DFT results

In experiments on RuSi (P213), the band gap is 0.31 eV (activated resistivity). When FeSi-type ruthenium monosilicide (P2$_{1}$3, #198) is calculated with revPBE0, the calculated widest gap near the Fermi level is 1.583 eV and the calculated gap between filled and empty levels is 1.583 eV.

When Ba2 Br1 F1 N2 Sr2 (P2/m, #10) is calculated with SevenNet-0+D3(BJ) (machine-learned potential), the formation energy is -1.7 eV per atom.

We ran DFT-r2SCAN on the (110) Sb2 Ti8 Zn1 surface (C2/m, #12) (7.8 Å thick) and found that its calculated band gap is 0.0 eV.

When the (110) ordered Hf$_{0.5}$Ti$_{1.5}$Cu surface (P4mm, #99) (4.2 Å thick) is calculated with DFT-r2SCAN, the density of states within about 0.2 eV of the Fermi level is 1.586 states/eV per atom.

When Sc substituting for Ba in cubic BaZrO3 (Pm-3m) (1 in 8) is calculated with BEEF-vdW (remark: doubtful: it includes the strain energy of another functional's geometry), the substitution energy is 2.5 eV.

When As1 Ca4 P3 Pd4 (Fmm2, #42) is calculated with DFT-r2SCAN, the density of states within about 0.4 eV of the Fermi level is 0.417 states/eV per atom and the energy of mixing from CaPdAs and CaPdP in the P-6m2 structure is 0.929 meV/atom.

We ran DFT-HSE06 on a neutral interstitial O atom in Co1 Mn1 Ni6 (C2/m, #12) (32-atom supercell) and found that its density of states within about 0.4 eV of the Fermi level is 0.256 states/eV per atom, its spin polarisation near the Fermi level is -14.63 % and its largest spin moment on one atom is 3.870 μB.

We ran DFT-r2SCAN on a neutral Nb vacancy in Zr3Nb2Ge3 (P63/mcm) (32-atom cell, from the pure elements) and found that its formation energy is 2.1 eV.

When a neutral Te monovacancy (site 1 of 2) in Ca1 Mo6 Te6 (P-6, #174) (pure-element reservoirs, 26-atom supercell) is calculated with PET-OMat-S (machine-learned potential), the formation energy is 2.4 eV.

When Zr substituting for Nb in YNbN2 (P63/mmc) (1 in 8) is calculated with r²SCAN+SOC, the density of states within about 0.4 eV of the Fermi level is 0.130 states/eV per atom.

When neutral antisite Ta on the Mo sublattice (site 1 of 5) in Mo5 Ta3 (R3m, #160) (32-atom supercell) is calculated with DFT-HSE06, the density of states within about 0.4 eV of the Fermi level is 0.519 states/eV per atom.

When Na substituting for Ca in Ca2SiS4 (Fddd) (1 in 8) is calculated with DFT (LDA), the calculated widest gap near the Fermi level is 2.520 eV and the calculated gap between filled and empty levels is 0.000 eV.

When Fe2PdNi2 (P4/mbm) is calculated with EAM (force field), the lowest optical phonon at the zone centre (negative if imaginary) is 10.71 cm⁻¹.

We ran DFT-PBEsol on the (11-20) surface of NaGdSe2 (R-3m) (8.3 Å film) and found that its electron affinity is 3.6 eV.

When SnGe2Si5 (I-42m) is calculated with DFT-PBEsol, the onset of strong absorption (10 per μm) is 1.914 eV, the reflectance at 589 nm is 48.31 %, the refractive index at 589 nm is 5.399, the extinction coefficient at 589 nm is 0.911, the refractive index at 193 nm is 0.761 and the extinction coefficient at 193 nm is 2.432.

When the (100) surface of Mg2Ir2Al (Immm) (5.8 Å film) is calculated with DFT-PBEsol, the calculated band gap is 0.0 eV.

When As1 Au1 O3 (C2/m, #12) is calculated with HISS+SOC, the calculated smallest direct gap is 0.826 eV and the hole mass (harmonic mean over directions) is 0.826 m_e.

We ran DFT-HSE06 on ordered Ta$_{0.2}$Nb$_{0.8}$Mn (P4/mmm, #123) (remark: doubtful: it includes the strain energy of another functional's geometry) and found that its formation energy is 0.5 eV per atom.

We ran PBEsol+DMFT on a Fe dopant on an As site in As1 Cu3 Se4 (I-42m, #121) (site fraction 1/4) and found that its largest lasting moment of a d shell in the paramagnet is 2.960 μB and its largest instantaneous moment of a d shell is 3.122 μB.

When Mg substituting for Al in A15 Mo3Al (Pm-3n) (1 in 8) is calculated with HISS, the density of states within about 0.4 eV of the Fermi level is 0.326 states/eV per atom.

When the (001) surface of PdTeI (P42/mmc) (8.4 Å film) is calculated with DFT-HSE06, the calculated band gap is 0.0 eV.

We ran vdW-DF-cx on a Pb dopant on a Sn site in a sheet of Pt2 Se6 Sn1 (site fraction 1/4) (remark: doubtful: it includes the strain energy of another functional's geometry) and found that its substitution energy is 0.9 eV.

When Cd substituting for Cu in LiCu2Si (Fm-3m) (1 in 16) is calculated with DFT-r2SCAN, the lattice constant a is 5.760 Å, the mean distance from the doped site to its 8 nearest neighbours is 2.596 Å and the change in volume per atom is 3.109 %.

In experiments on undoped InPO4 (Cmcm), the band gap is 3.8 eV. When a neutral O monovacancy in indium orthophosphate (I4$_{1}$/amd, #141) (36-atom supercell) is calculated with DD-r²SCANH, the calculated widest gap near the Fermi level is 5.164 eV and the calculated gap between filled and empty levels is 5.164 eV.

We ran DFT-PBEsol on Ge substituting for C (next to 1 Mo and 3 Si) in WMoSi3C5 (R3m) (1 in 20) (remark: doubtful: the average over energy may be far from the value at the Fermi level itself, and can even change the other way) and found that its density of states within about 0.4 eV of the Fermi level is 0.388 states/eV per atom.

We ran DFT-HSE06 on a neutral La monovacancy in Au3 La2 Zn6 (P31m, #157) (pure-element reservoirs, 33-atom supercell) (remark: doubtful: it includes the strain energy of another functional's geometry) and found that its formation energy is 3.3 eV.

We ran DFT-PBEsol on the (100) Cu5 Ge1 surface (Cmmm, #65) (5.5 Å thick) and found that its work function is 4.7 eV.

When the neutral Nb self-interstitial in Nb1 Rb3 Se3 Te1 (R3m, #160) (32-atom supercell) is calculated with DFT-PBEsol, the net spin moment of the cell is 1 μB and the largest spin moment on one atom is 0.506 μB.

We ran DFT-PBEsol on a film with its surfaces parallel to the (0001) planes of Ge1 Ir1 Zn2 (film thickness ~8 Å, plane indexed on the ordered lattice) and found that its density of states within about 0.2 eV of the Fermi level is 0.224 states/eV per atom.

We ran DFT-r2SCAN on the (11-20) Bi1 C3 Ti4 surface (R-3m, #166) (6.3 Å thick) and found that its surface energy is 2.3 J/m².

We ran DFT-PBEsol on Ag1 I2 Rb1 (I-4m2, #119) and found that its elastic constant C13 is 15.49 GPa, its elastic constant C33 is 31.71 GPa, its elastic constant C44 is 5.62 GPa, its Poisson's ratio (Hill average) is 0.348, its longitudinal speed of sound in a polycrystal is 2.346 km/s and its transverse speed of sound in a polycrystal is 1.133 km/s.

When Gd2Tl (P63/mmc) is calculated with HISS, the density of states within about 0.2 eV of the Fermi level is 0.585 states/eV per atom, the spin polarisation near the Fermi level is 58.03 % and the largest spin moment on one atom is 7.604 μB.